Calculated properties

When orthorhombic IrPt3 (Cmmm) is calculated with r²SCAN, the cell volume per atom is 15.0 Å³/atom.

When cubic IrMgScSn (F-43m) is calculated with r²SCAN, the cell volume per atom is 17.7 Å³/atom.

When Mn2PtB2 (Cmmm) is calculated with r²SCAN, the cell volume per atom is 10.5 Å³/atom.

When tetragonal Mo2Si (I4/mcm) is calculated with r²SCAN, the cell volume per atom is 14.4 Å³/atom.

When trigonal Al2AsBP2 (P3m1) is calculated with DFT-LDA, the cell volume per atom is 17.9 Å³/atom.

When hexagonal Al3CuNiPdY3 (P-6) is calculated with MS0, the cell volume per atom is 19.0 Å³/atom.

When hexagonal Sb4Si3 (P6_3/m) is calculated with DFT-LDA, the cell volume per atom is 31.0 Å³/atom.

When orthorhombic ordered Cd0.75Zn0.25Te (Amm2) (uniaxially strained by +3% along [100]) is calculated with bond-order (force field), the cell volume per atom is 32.6 Å³/atom.

We ran r²SCAN on Ra3Sr3Te2O4 (P-1) and found that its cell volume per atom is 30.9 Å³/atom.

When hexagonal Sb2Te (uniaxially strained by +1.6% along [1-100]) is calculated with DFT-LDA, the cell volume per atom is 30.4 Å³/atom.

We ran GGA-PBEsol on pyrochlore Lu2V2O7 (Fd-3m) (-2.4% uniaxial strain along [110]) and found that its cell volume per atom is 10.8 Å³/atom.

Measurements on unstrained CaWO4 (I41/a) find a volume of 13.03 Å³/atom (diffraction). When scheelite calcium tungstate (uniaxially strained by +1% along [001]) is calculated with GGA-PBEsol, the cell volume per atom is 12.9 Å³/atom.

When tetragonal AlN2Ti (I4_1/amd) is calculated with HSE, the cell volume per atom is 8.9 Å³/atom.

We ran HSE on orthorhombic MgPd5 (Cmmm) (under biaxial strain of +2.4% in the (001) plane) and found that its cell volume per atom is 15.3 Å³/atom.

We ran WC on monoclinic BiNa2O4Y (P2/m) and found that its cell volume per atom is 14.5 Å³/atom.

When tetragonal ordered Cd0.5Zn0.5S (I-42d) is calculated with BLYP, the cell volume per atom is 24.6 Å³/atom.